Calculated properties

1. wurtz-stannite Li₂CdGeS₄: r²SCANh volume 21.2 Å³ per atom [experiment: volume = 21.10 Å³/atom (296 K, diffraction)]
2. Ba4Bi2O [I4mm]: r²SCAN's bands fitted to HSE06's (with spin-orbit coupling) band gap of the bands used, in HSE06 with spin-orbit coupling 0.53 eV
3. Se6 Sn5 [C2/m]: vdW-DF-cx energy of formation -0.40 eV per atom
4. MgNi4O8 [R-3m], temperature: 600, mass of: Mg, mass: 87.6: Boltzmann equation in r²SCAN+U, with Mg's mass set to 87.6 (remark: without scattering by spins) mean lattice thermal conductivity at 600 K by the Boltzmann equation in r2SCAN+U, with one element's mass changed 9.94 W/(m K), lattice thermal conductivity in its best direction at 600 K by the Boltzmann equation in r2SCAN+U, with one element's mass changed 12.99 W/(m K), lattice thermal conductivity in its worst direction at 600 K by the Boltzmann equation in r2SCAN+U, with one element's mass changed 3.83 W/(m K), ratio of the best direction's lattice thermal conductivity to the worst's at 600 K by the Boltzmann equation in r2SCAN+U, with one element's mass changed 3.39, mean lattice thermal conductivity with one isotope of each element at 600 K by the Boltzmann equation in r2SCAN+U, with one element's mass changed 10.19 W/(m K), lattice thermal conductivity along a at 600 K by the Boltzmann equation in r2SCAN+U, with one element's mass changed 12.99 W/(m K)
5. Al4 As4 Cd1 S1 [R3m]: r2SCAN meta-GGA net moment 0.00 μB per atom
6. NaZnGa [Imm2]: isotropic Eliashberg theory in r²SCAN superconducting temperature by isotropic Eliashberg theory in r2SCAN, with any correction for spin-orbit coupling 0.1 K
7. H1 I1 S1 Sr1 [Pnma], (201) face: r²SCAN+rVV10 surface energy 0.38 J/m²
8. Ge1 S3 Y4 [R3̄m]: r2SCAN meta-GGA theoretical band gap 0.00 eV
9. Bi2 Cl1 La1 O4 [P4/mmm]: HSE06 hybrid DFT highest vibration at Γ, without the longitudinal shift, in HSE06 530 cm⁻¹, strength of the strongest infrared line in HSE06 4720 km/mol per formula unit, strength per volume of all the infrared lines in HSE06 50.80 km/mol per Å³, share of the strongest infrared line in the strength of all, in HSE06 65 %, frequency of the strongest infrared line in HSE06 260 cm⁻¹
10. CuSnF6 [P-1]: r²SCAN+U bulk modulus 28 GPa
11. orthorhombic chromium(III) vanadate, temperature: 300: HSE06 hybrid DFT (remark: without scattering by spins) lattice thermal conductivity in its best direction at 300 K by the Boltzmann equation in HSE06 29.96 W/(m K), mean lattice thermal conductivity with one isotope of each element at 300 K by the Boltzmann equation in HSE06 28.50 W/(m K), lattice thermal conductivity along a at 300 K by the Boltzmann equation in HSE06 29.96 W/(m K), lattice thermal conductivity along b at 300 K by the Boltzmann equation in HSE06 26.73 W/(m K), lattice thermal conductivity along c at 300 K by the Boltzmann equation in HSE06 28.37 W/(m K)
12. Ag2 Cd1 Si1 Te4 [I4̄]: r²SCAN with independent particles and HSE06's gap, where absorption reaches 1 per μm photon energy at which absorption reaches 1 per μm 1.71 eV
13. Au1 Bi2 Ni1 [P3̄m1]: DFT-LDA net moment 0.00 μB per atom
14. Ca1 Fe1 La1 Mo1 O6 [Pc]: r²SCAN+U (remark: without LO-TO splitting) top optical phonon 710 cm⁻¹
15. chalcopyrite silver indium ditelluride: HSE06 hybrid DFT least vertical distance from the electrons' band to the next, near its edge, in HSE06, up to 5 eV 1.64 eV
16. Al1 Cd1 Sb1 Te1 [R3m]: strained cells' stresses (r²SCAN+rVV10) longitudinal modulus, as AMSET was given it 79 GPa
17. ordered Hf₀.₅Zr₀.₅ [P6̄m2], (101̄0) face: r2SCAN meta-GGA surface energy 2.20 J/m²
18. Cu2 Ge1 Se4 Sr1 [Ama2]: DD-r²SCANH with spin-orbit coupling excess of the least direct gap over the band gap by DD-r2SCANH 0.14 eV
19. Cr1 H1 O4 Ti1 [Pmc2₁]: derived from displacements and Berry phases for the dielectric response (r²SCAN+U) mean frequency of the polar vibrations 201 cm⁻¹
20. C2 Hf1 Zr2 [C2/c]: Eliashberg theory (on r²SCAN's linear response, with PBEsol's spin-orbit correction) product of λ and the phonons' mean square energy in r2SCAN, with any correction for spin-orbit coupling 609 meV², logarithmic mean energy of the phonons that couple in r2SCAN, with any correction for spin-orbit coupling 27.6 meV
21. Ba1 Li2 Pt1 [R3m]: r2SCAN meta-GGA density 5.87 g/cm³, energy above competing phases 36 meV/atom, cohesive energy 3.18 eV/atom, states at Fermi level 0.27 per eV per atom
22. BiGaO3 [Pcca]: r²SCANh, of the electrons alone, at long wavelengths birefringence 0.116, refractive index 2.129
23. Lu5Pb3 [P63/mcm]: r2SCAN meta-GGA energy of formation -0.58 eV per atom
24. ErBiCl6 [C2]: HSE06 hybrid DFT (remark: 4f levels left out) theoretical least direct gap 5.09 eV, theoretical band gap with spin-orbit coupling 4.01 eV
25. K₃Nb(O₂)₄ (potassium tetraperoxoniobate(V)) [I4̄2m]: r2SCAN meta-GGA shear modulus 19 GPa, Young's modulus 48 GPa
26. ordered ZnSe₀.₈S₀.₂ [R3m]: G0W0 from r²SCAN (with r²SCAN's spin-orbit coupling added) theoretical excess of the least direct gap over the band gap by G0W0 with spin-orbit coupling 0.00 eV
27. In5S5Cl [P21/m]: r2SCAN meta-GGA volume 24.4 Å³ per atom [experiment: volume = 23.65 Å³/atom (diffraction)]
28. Ir1 La6 O12 [R3̄]: r2SCAN meta-GGA free path beyond which half of the heat is carried at 300 K by the Boltzmann equation in r2SCAN 37.8 nm, share of the heat-carrying phonons' scattering that is by four-phonon collisions at 300 K by the Boltzmann equation in r2SCAN 5.0 %
29. ZrNb3C4 [I4/mmm]: r2SCAN meta-GGA bulk modulus 291 GPa
30. B1 Co6 Si2 [P6̄2m]: r2SCAN meta-GGA shear modulus 100 GPa, Young's modulus 262 GPa
31. CaLaCrTiO6 [Pc]: HSE06, on the structure from r²SCAN electronic permittivity 4.96
32. SrIn2As2 [P63/mmc], (20-21) surface: r2SCAN meta-GGA surface energy 0.72 J/m²